Simulation summary

ordered Ge0.4Si0.6O2 (C2), (001) plane strained biaxially by +1%, remaining dimensions unchanged / DFT-PBE / calculated band gap 4.3 eV
zinc-blende BSb / TASK / calculated band gap 1.1 eV
diamond cubic Si / B3PW91 / calculated band gap 1.7 eV [observed: band gap = 1.1 eV (bulk)]
ScB7N8 (Cm), uniaxial ε_[010] = +3%, ε_⊥ = 0 / PBE+D3(BJ) / calculated band gap 1.6 eV
InS (C2/m) / PBE+D3(BJ) / calculated band gap 0.8 eV [observed: InS (orthorhombic, Pnnm): band gap = 1.9 eV]
Cu2S (Pn-3m) / WC / calculated band gap 1.4 eV [observed: Cu2S (chalcocite, orthorhombic): band gap = 1.2 eV (direct)]
ZrTaTi2Si4 (Cmmm), uniaxial ε_[100] = +1%, ε_⊥ = 0 / DFT-PBEsol / calculated band gap 0.0 eV
MgS (P6_3mc), uniaxial ε_[1-100] = -1.5%, ε_⊥ = 0 / HSE06@PBE / calculated band gap 4.4 eV
Bi2InSbTe6, nanosheet / PBE+D3(BJ) / calculated band gap 0.4 eV
Pb2ZrTiO6 (I4mm), +1% biaxial strain parallel to (001) / DFT-PBEsol / calculated band gap 2.1 eV
WMoSe4 (P-6m2) / GFN1-xTB (tight binding) / calculated band gap 1.1 eV [observed: Mo0.5W0.5Se2 (monolayer, P63/mmc): optical gap = 1.65 eV (monolayer, 12 K, photoluminescence)]
BaSrHf2O6 (P4/mmm), +2% biaxial strain parallel to (001) / HSE06@PBE / calculated band gap 5.2 eV